Calculated properties

With BEEF-vdW, we obtain for Rb4ClBr3 (Pm-3m) a lowest optical phonon at the zone centre (negative if imaginary) of 29.22 cm⁻¹. With mBEEF, we obtain for SnCGeSi5 (Pmm2) a density of states within about 0.4 eV of the Fermi level of 0.069 states/eV per atom. With HSE06 hybrid DFT, we obtain for LaZn2Sb (P4/mmm) an energy of formation of -0.51 eV/atom. Calculations on CsYTe2 (R3m) with DFT (PBEsol) yield a mean electron mass of 0.47 m_e. With AM05, we obtain for Sc4SiSeS2 (P2/m) a density of states within about 0.2 eV of the Fermi level of 0.404 states/eV per atom. Calculations on CrMoNi8 (P4/m) with r2SCAN meta-GGA yield a volume of 10.9 Å³/atom. With DFT (PBEsol), we obtain for CaAlNi4 (F-43m) (using the CaMgNi4 cell parameters) a density of states within about 0.2 eV of the Fermi level of 0.798 states/eV per atom. With r2SCAN meta-GGA, we obtain for Mg2VO3 (Immm) (remark: doubtful) a hole mass (harmonic mean over directions) of 3.255 m_e. With rVV10, we obtain for β-indium monoselenide (-0.5% axial strain in the [11-20] direction) (remark: without LO-TO splitting) a top optical phonon of 212 cm-1. When unstrained InSe (P63/mmc) is measured, the highest zone-centre phonon is 227 cm⁻¹ (micro-Raman at room temperature). Calculations on InGa6Sb5As2 (R3m) with MN12-SX yield a calculated band gap of 0.00 eV. With DFT (PBEsol), we obtain for K4HCl2Br (P2/m) a bulk modulus of 16 GPa. With r2SCAN meta-GGA, we obtain for ordered BaZnGe0.5Sn0.5 (P-6m2) a volume of 29.7 Å³/atom. With SevenNet-l3i5 (machine-learned potential), we obtain for BaCu2Si (Pmmn) a shear modulus (Hill average) of 19.84 GPa, a Young's modulus (Hill average) of 52.90 GPa, a Poisson's ratio (Hill average) of 0.333, a longitudinal speed of sound in a polycrystal of 3.737 km/s, a transverse speed of sound in a polycrystal of 1.868 km/s and an elastic Debye temperature of 224.8 K. Calculations on Co3CuAl2 (P4mm) ((001) in-plane biaxial strain of +3%) with optB88-vdW yield a density of states within about 0.2 eV of the Fermi level of 0.812 states/eV per atom, a spin polarisation near the Fermi level of -39.45 %, a largest spin moment on one atom of 1.353 μB, an energy relative to the unstrained cell of 8.314 meV/atom and a mean in-plane stress, positive in tension of 3.717 GPa. Calculations on Ag3VTe4 (P-43m) with vdW-DF yield a Poisson's ratio (Hill average) of 0.355, a longitudinal speed of sound in a polycrystal of 2.218 km/s, a transverse speed of sound in a polycrystal of 1.052 km/s and an elastic Debye temperature of 107.5 K. With DFT (PBEsol), we obtain for Sn4CdS3Se2 (I4mm) an energy of formation of -0.46 eV/atom. Calculations on Mg2GeSe4 (Fd-3m) (at 4.5 GPa) with HSE06 hybrid DFT yield a calculated smallest direct gap of 0.328 eV. In experiments on Mg2GeSe4 (orthorhombic, Pnma) at ambient pressure, the band gap is 2.02 eV (single crystal). With HSE06 hybrid DFT, we obtain for SnSi2Ge2 (Cm) (at 1.5 GPa) (remark: doubtful: the k-points may have missed a band edge, or a crossing of bands) a calculated smallest direct gap of 1.057 eV. Calculations on Ta3Ru (Immm) with HSE06 hybrid DFT yield a density of states within about 0.2 eV of the Fermi level of 0.366 states/eV per atom and a mean Fermi velocity of 6.274 10⁵ m/s. With PBEsol+DMFT, we obtain for L12 NbIr3 a calculated band gap of 0.00 eV. With DFT (PBEsol), we obtain for CaAlSi (I41md) a bulk modulus of 64 GPa. With r2SCAN meta-GGA, we obtain for MgTiPt6 (P4/mmm) a resistivity from phonons at 300 K (in the basal plane) of 17.51 μΩ cm, a resistivity from phonons at 300 K (along c) of 22.17 μΩ cm, an electron-phonon coupling constant λ of 0.319 and an electrons' mean free path at 300 K of 7.320 nm. With HSE06 hybrid DFT, we obtain for V6Mo3MnCr2 (Cmmm) a volume of 13.0 Å³/atom. Calculations on ordered Mg0.75Zn0.25S (Cmmm) with PBEsol+D3 yield a calculated band gap of 1.21 eV. With MACE-MPA-0 (machine-learned potential), we obtain for RbAgH2Cl4 (I222) an energy of formation of -1.00 eV/atom. Calculations on ordered In0.2Al0.8P0.8As0.2 (R3m) with DFT (PBEsol) yield a mean electron mass of 0.33 m_e. With HSE06 hybrid DFT, we obtain for ordered Sn0.375Si0.625 (Cm) a volume of 25.1 Å³/atom. With SevenNet-l3i5 (machine-learned potential), we obtain for ordered Sr0.75Ca0.25RhSn (I4mm) a transverse speed of sound in a polycrystal of 0.985 km/s and an elastic Debye temperature of 110.7 K. With HISS, we obtain for TaNb5 (Cmmm) an elastic Debye temperature of 246.9 K. Calculations on Hf2Nb2N3 (Imm2) with DFT (PBEsol) yield a density of states within about 0.2 eV of the Fermi level of 0.402 states/eV per atom, a shear modulus (Hill average) of 138.5 GPa, a Young's modulus (Hill average) of 353.1 GPa, a Poisson's ratio (Hill average) of 0.275, a longitudinal speed of sound in a polycrystal of 6.301 km/s and a transverse speed of sound in a polycrystal of 3.510 km/s. With r²SCAN+SOC, we obtain for TiWCrC3 (P3m1) a density of states within about 0.2 eV of the Fermi level of 0.274 states/eV per atom, a largest spin moment on one atom of 2.416 μB and a largest orbital moment on one atom, in size of 0.016 μB. Calculations on ordered HgSe0.75Te0.25 (P3m1) with revPBE0 (remark: doubtful: the run may have ended in a false, metastable or unconverged electronic or spin state) yield a calculated band gap of 0.58 eV.